When NaHSeO4 (P21/c) is measured, the volume is 13.01 Å³/atom (diffraction). When NaHSeO4 (P21/c) is calculated with DFT-r2SCAN, the average volume per atom is 13 Å³ per atom.
When trigonal Ca₃Zn₆As₃BiP₂ (No. 157) (-1.6% uniaxial strain along [11-20]) is calculated with DFT-PBE, the average volume per atom is 22 Å³ per atom.
In the lab, ZnO (P63mc) shows a volume of 11.80 Å³/atom (diffraction). We ran DFT-PBE on tetragonal zinc(II) oxide (No. 131) and found that its average volume per atom is 12 Å³ per atom.
In the lab, unstrained Mg2GeO4 (Fd-3m) shows a volume of 10.01 Å³/atom (diffraction). We ran rigid-ion Morse (force field) on trigonal magnesium orthogermanate (No. 164) (-1% biaxial strain in the (0001) plane) and found that its average volume per atom is 11 Å³ per atom.
When trigonal InAl₂P₃ (No. 156) (at 4 GPa) is calculated with MACE-MPA-0+D3(BJ) (machine-learned potential), the average volume per atom is 21 Å³ per atom.
We ran DFT-PBEsol on InAl3O6 (Cm) and found that its average volume per atom is 11 Å³ per atom.
Experiment gives MgCl2 (P-3m1) a volume of 22.68 Å³/atom (diffraction). We ran PBEsol+D3(BJ)-ATM on tetragonal magnesium dichloride (No. 136) and found that its average volume per atom is 21 Å³ per atom.
Measurements on Pd (Fm-3m) find a volume of 14.71 Å³/atom (diffraction). We ran DFT-PBE on hcp palladium and found that its average volume per atom is 16 Å³ per atom.